DFT results

Within GGA-PBE, HgZnSTe (P3m1) is found to have a mean atomic volume of 28.2 Å³ per atom. VTiO<sub>4</sub> (I-4m2) (started as F222) was studied in GGA-PBE, where its mean atomic volume equals 11.4 Å³ per atom. ZnTa<sub>3</sub> (Pmm2) was studied in GGA-PBEsol, where its mean atomic volume equals 17.0 Å³ per atom. Within GFN1-xTB (tight binding), AlGaAs<sub>2</sub> (P3m1) (+1% biaxial strain in the (0001) plane) is found to have a mean atomic volume of 23.2 Å³ per atom. SrCrO2 (P4/mmm) was studied in PET-OMat-S (machine-learned potential), where its mean atomic volume equals 14.4 Å³ per atom. Within r²SCAN, HgLiO (C2/c) (at 2.5 GPa) is found to have a mean atomic volume of 14.8 Å³ per atom. Measurements on unstrained ZnS (F-43m) find a volume of 19.84 Å³/atom (diffraction). zinc-blende ZnS (-1% biaxial strain in the (111) plane) was studied in GGA-PBEsol, where its mean atomic volume equals 19.0 Å³ per atom. Within r²SCAN+rVV10, Li<sub>6</sub>SiWTe<sub>8</sub> (P-42m) (-0.8% biaxial strain in the (001) plane) is found to have a mean atomic volume of 33.2 Å³ per atom. Experimentally, SiO2 (P41212) has a volume of 14.40 Å³/atom (338 K, diffraction). alpha-cristobalite silica (P4<sub>1</sub>2<sub>1</sub>2) was studied in GGA-PBE, where its mean atomic volume equals 15.2 Å³ per atom. Within GGA-PBEsol, Ti<sub>2</sub>ZrPb<sub>3</sub>O<sub>9</sub> (Pm) (+1.6% uniaxial strain along [001]) is found to have a mean atomic volume of 13.3 Å³ per atom. In experiments on unstrained NiSi2 (Fm-3m), the volume is 13.17 Å³/atom (diffraction). Within CHGNet 0.3.0 (machine-learned potential), nickel disilicide (Fm-3m) (-1.5% biaxial strain in the (111) plane) is found to have a mean atomic volume of 13.0 Å³ per atom. Within PBE+D3(BJ), AlInPAs (Pmm2) (at 0.5 GPa) is found to have a mean atomic volume of 23.8 Å³ per atom. Pt2NiAg2Cu7 (Pmmm) was studied in SevenNet-0 (machine-learned potential), where its mean atomic volume equals 13.3 Å³ per atom. Experimentally, unstrained PdPb2 (I4/mcm) has a volume of 22.95 Å³/atom (diffraction). PdPb2 (I4/mcm) (-1% biaxial strain in the (001) plane) was studied in PET-OMat-S (machine-learned potential), where its mean atomic volume equals 24.2 Å³ per atom. Within PBE+D3(BJ), CdHgSTe (P-4m2) is found to have a mean atomic volume of 30.3 Å³ per atom. Within GGA-PBEsol, CdSiBi<sub>2</sub> (P3m1) is found to have a mean atomic volume of 33.4 Å³ per atom.